Q: What does BEEF-vdW give for B2 cobalt monoaluminide [Pm-3m]?
A: The bulk modulus is 178 GPa.
As measured, CoAl (Pm-3m) has a bulk modulus of 162 GPa.

Q: What does r2SCAN+U, Reuss's bound at 300 K give for inverse spinel diiron nickel tetraoxide [Imma]?
A: The bulk modulus is 191 GPa.
In the lab, NiFe2O4 (trevorite, Fd-3m) shows a bulk modulus of 182.3 GPa (adiabatic, ultrasonic).

Task: estimate the MS2 result for orthorhombic lanthanum gallium oxide.
Answer: bulk modulus 173 GPa
Experimentally, it has a bulk modulus of 172 GPa (isothermal equation of state from diffraction to 2.2 GPa).

Q: What does optB88-vdW give for praseodymium orthoaluminate [R-3c]?
A: The bulk modulus is 193 GPa.

Task: estimate the BLYP result for alpha-zirconium tungstate.
Answer: bulk modulus 84 GPa
Experiment gives it a bulk modulus of 104.3 GPa (0 K, resonant ultrasound).

Q: What does HSE06+D3 give for orthorhombic diantimony trisulfide?
A: The bulk modulus is 36 GPa.
Experiment gives it a bulk modulus of 26.9 GPa.

Q: What does r2SCAN+D4 give for otavite (CdCO3) [R-3c]?
A: The bulk modulus is 109 GPa.
As measured, CdCO3 (R-3c) has a bulk modulus of 98 GPa (powder, 295 K, X-ray P-V data to 7.3 GPa).

Task: estimate the r2SCAN+D4 result for cubic nickelous oxide.
Answer: bulk modulus 224 GPa
In the lab, it shows a bulk modulus of 199 GPa (powder, high-pressure X-ray diffraction).

Q: What does HSE06+D3 give for RbCaF3 [Pm-3m]?
A: The bulk modulus is 55 GPa.
Experimentally, it has a bulk modulus of 50.33 GPa (perovskite, 298 K, adiabatic, ultrasonic pulse).

Q: What does rev-vdW-DF2 give for CoFe2O4 [Imma]?
A: The bulk modulus is 177 GPa.
In experiments on CoFe2O4 (inverse spinel, Fd-3m), the bulk modulus is 179.4 GPa (298 K, reciprocal of compressibility).

Task: estimate the PBE+D3 result for hcp elemental thallium.
Answer: bulk modulus 33 GPa
When it is measured, the bulk modulus is 35.92 GPa (hcp).

Task: estimate the revPBE result for bcc molybdenum.
Answer: bulk modulus 254 GPa
Experimentally, it has a bulk modulus of 266 GPa (isothermal, piston-cylinder compression).